orthorhombic ordered Zr$_{0.5}$Ti$_{0.5}$Si$_2$ (space group Amm2, orthorhombic) by r2SCAN => formation enthalpy -0.59 eV per atom
hexagonal ordered BaGe$_{2.5}$Si$_{1.5}$O$_9$ (space group P$\bar{6}$, hexagonal) by r2SCAN => average volume per atom 13.6 Å³ per atom
monoclinic CsSeS (space group P2$_1$/c, monoclinic) by r2SCAN+rVV10 => formation enthalpy -0.83 eV per atom
rhombohedral Co$_5$Ga$_4$Ge (space group R$\bar{3}$m, rhombohedral) by r2SCAN => average volume per atom 11.7 Å³ per atom
monoclinic LiSb(PO$_4$)$_2$ (space group C2/m, monoclinic) by r2SCAN => energy relative to competing phases 26 meV atom⁻¹
monoclinic Ni$_3$Cu$_2$ (space group C2/m, monoclinic) by r2SCAN => average volume per atom 10.8 Å³ per atom
full-Heusler Fe$_2$ZrSi, elements: metals by r2SCAN => formation energy of the most stable exchange antisite pair 2.41 eV
FeTeSe (space group P212121) by r2SCAN => formation enthalpy -0.16 eV per atom
rhombohedral PrMg$_2$Ni$_9$ (space group R$\bar{3}$m, rhombohedral) by r2SCAN => formation energy of the most stable exchange antisite pair 0.84 eV
tetragonal CsBaCaH$_3$S (space group I4mm, tetragonal) by r2SCAN => average volume per atom 25.1 Å³ per atom
PbInF7 (space group Pmmn) by HSE06+D3 => average volume per atom 20.9 Å³ per atom
Zr8Pb5C6 (space group P-6m2) by r2SCAN => magnetic moment per atom 0.00 μB/atom
trigonal Ra$_2$Zr$_6$N$_9$ (space group P$\bar{3}$, trigonal) by r2SCAN => density ρ 4.85 g/cc, cohesive energy (E$_{coh}$) 6.32 eV per atom, N(E$_F$) 0.08 per eV per atom
BAs (space group P63mc), interstitial H by r2SCAN+rVV10, against HSE06's band edges => ionisation energy of the defect's deepest level with respect to the closer band edge 0.92 eV, E$_C$ − E$_D$ 1.49 eV, acceptor ionisation energy (E$_A$ − E$_V$) 0.99 eV, defect formation energy of interstitial hydrogen in the +1 charge state for E$_F$ at the top of the valence band 2.61 eV
CsDyO2 (space group P63/mmc) by HSE06 => average volume per atom 18.4 Å³ per atom
triclinic NaFe$_2$(AsO$_4$)(SO$_4$)$_2$ (space group P$\bar{1}$, triclinic) by r2SCAN+rVV10 => formation enthalpy -1.62 eV per atom
orthorhombic CdSiN$_2$ (space group Pna2$_1$, orthorhombic), neutral Cd vacancy (VCd), Cd-rich by r2SCAN => defect formation enthalpy ΔH$_f$ 3.89 eV
cubic ordered Mg$_{0.75}$Zn$_{0.25}$Te (space group P$\bar{4}$3m, cubic) by r2SCAN+rVV10 => average volume per atom 32.0 Å³ per atom
trigonal Ge(SeO$_4$)$_2$ (space group P$\bar{3}$, trigonal) by r2SCAN+rVV10 => B$_0$ 44 GPa
tetragonal RaMo$_6$O$_{12}$ (space group I4/m, tetragonal), (1 0 0) surface by r2SCAN => molecular H$_2$ adsorption energy (DFT, r2SCAN) -0.28 eV
orthorhombic Pb$_4$O$_3$Br$_2$ (space group Pbam, orthorhombic) by HSE06+D3 => magnetic moment per atom 0.00 μB/atom
aktashite (Cu$_6$Hg$_3$As$_4$S$_{12}$) by HSE06 => average volume per atom 20.8 Å³ per atom [lab value: volume = 20.43 Å³/atom (diffraction)]
triclinic BeInAl$_2$AsSe$_4$ (space group P1, triclinic), N atom occupying a Se lattice site (NSe) by the study of a defect (r2SCAN, against HSE06's band edges, with one trapped carrier's self-interaction removed) => defect formation energy E$_f$ (E$_F$ at midgap, most favorable chemical potentials) 1.91 eV
K3VSe4 (space group P212121) by r2SCAN+rVV10 => B$_0$ 16 GPa